First-principles data

## tetragonal vanadium trialuminide (VAl3) in No. 139, at the lattice parameters of AgAl3
AM05 results
mean Fermi velocity: 1.994 10⁵ m/s

## ZnAl in Fd-3m
r2SCAN results
mean Fermi velocity: 13.61 10⁵ m/s

## hcp titanium, external pressure of 12 GPa
PBEsol results
remark: doubtful
mean Fermi velocity: 2.698 10⁵ m/s

## ZnSe in Fm-3m
r2SCAN+rVV10 results
mean Fermi velocity: 4.576 10⁵ m/s

## L12 scandium trialuminide
rev-vdW-DF2 results
remark: doubtful
mean Fermi velocity: 7.613 10⁵ m/s

## fcc metallic silver
r2SCAN results
mean Fermi velocity: 14.67 10⁵ m/s
Drude plasma energy (mean over directions): 9.331 eV
resistivity times mean free path, ρλ (mean over directions): 8.508 10⁻¹⁶ Ω m²
observed: plasma energy 9.2 eV (Drude plasma energy)

## CsCl-type MgPd in Pm-3m
MS2 results
remark: doubtful
mean Fermi velocity: 5.924 10⁵ m/s

## TaGa3 in I4/mmm
PBE results
remark: doubtful
mean Fermi velocity: 3.756 10⁵ m/s

## cubic ReO3 in Pm-3m, -3% biaxial strain in the (111) plane, other dimensions held
PBEsol results
mean Fermi velocity: 9.351 10⁵ m/s
Drude plasma energy (mean over directions): 6.146 eV
Drude plasma energy (in the basal plane): 6.095 eV
Drude plasma energy (along c): 6.247 eV
resistivity times mean free path, ρλ (mean over directions): 12.37 10⁻¹⁶ Ω m²
resistivity times mean free path, ρλ (in the basal plane): 12.51 10⁻¹⁶ Ω m²
observed: ReO3 (Pm-3m): plasma energy 5.5 eV (by Drude analysis of optical data, on a bulk sample); unstrained ReO3 (Pm-3m): plasma energy 5.5 eV

## cubic LiGa in No. 227, biaxially strained by -3% in the (001) plane
PBE results
mean Fermi velocity: 6.208 10⁵ m/s
energy relative to the unstrained cell: 5.048 meV/atom
mean in-plane stress, positive in tension: -2.027 GPa

## CsCl-type ZrZn
PBEsol results
remark: doubtful
mean Fermi velocity: 2.852 10⁵ m/s

## alpha-zirconium in No. 194, -1.2% axial strain in the [11-20] direction
PBE results
remark: doubtful
mean Fermi velocity: 2.983 10⁵ m/s

## L12 Ag3Au, at the lattice parameters of Ag3In
BLYP results
mean Fermi velocity: 10.01 10⁵ m/s

## hexagonal close-packed rhenium, biaxially strained by -2.4% in the (0001) plane
PBE results
remark: doubtful
mean Fermi velocity: 5.713 10⁵ m/s

## hexagonal columbium carbide (NbC) in No. 194, at the lattice parameters of NbN
SCAN results
remark: doubtful
mean Fermi velocity: 4.382 10⁵ m/s

## beta1-trinickel silicide, -2.4% axial strain in the [110] direction
PBEsol results
mean Fermi velocity: 1.731 10⁵ m/s
Drude plasma energy (mean over directions): 1.843 eV
resistivity times mean free path, ρλ (mean over directions): 25.23 10⁻¹⁶ Ω m²
energy relative to the unstrained cell: 6.636 meV/atom
uniaxial stress, positive in tension: -8.943 GPa